Calculated properties

Compound	Symmetry	experimental value	Functional	Average volume per atom [Å³/atom]
monoclinic K3Sc2CrSe6	No. 12	-	r2SCAN+rVV10	25
tetragonal MnFe2Ir	No. 139	-	r²SCAN	13
tetragonal Cd5PoS4	No. 119	-	r2SCAN+rVV10	27
tetragonal La2IrPdAg	No. 129	-	r²SCAN	24
orthorhombic CaHfNi2Al4	No. 38	-	r²SCAN	16
monoclinic CsTlHgTe2	No. 13	-	r2SCAN+rVV10	39
tetragonal Fr4TeSe	No. 123	-	r2SCAN+rVV10	56
ScNiRuAl	F-43m	-	r²SCAN	14
Sr4CaMg	P4/mmm	-	r²SCAN	48
trigonal PbInMoF6	No. 163	-	r2SCAN+U	18
Y4AlGe4	C2/m	-	r²SCAN	22
orthorhombic Y2In3Si	No. 25	-	r²SCAN	24
rhombohedral K2MnSnI6	No. 148	-	r2SCAN+U+rVV10	40
Y2In	Pnma	Y2In (P63/mmc): volume 28.26 Å³/atom (diffraction)	r²SCAN	29
Sr2Pd4SbAs3	P-4m2	-	r²SCAN	21
Ca2PuTe3	Immm	-	r2SCAN+rVV10	32
monoclinic Am8Sb3O8	No. 12	-	r²SCAN	20
CeZnSbN	P4/nmm	-	r²SCAN	20
monoclinic K2TeI6 (potassium hexaiodotellurate(IV))	No. 14	-	r2SCAN+rVV10	41
Ba5PdN	C2/c	-	r²SCAN	52
orthorhombic V12Sn3As	No. 47	-	r²SCAN	15
TlGaUCl6	P-31c	-	r2SCAN+U	34
Hf3CoAl3Ge2	P-62m	-	r²SCAN	16
orthorhombic CaCoTa2N4	No. 63	-	r²SCAN	11